## Cd<sub>2</sub>HgS<sub>3</sub> (No. 44), (001) plane strained biaxially by -0.75%
DFT-PBEsol results
remark: without LO-TO splitting
highest-frequency Γ mode without LO–TO splitting: 292 cm⁻¹

## zinc-blende CdTe (F-43m), -1% uniaxial strain along [001]
DFT-r2SCAN results
remark: without LO-TO splitting
highest-frequency Γ mode without LO–TO splitting: 137 cm⁻¹
measured: unstrained CdTe (F-43m): highest zone-centre phonon = 141 cm⁻¹ (Raman scattering)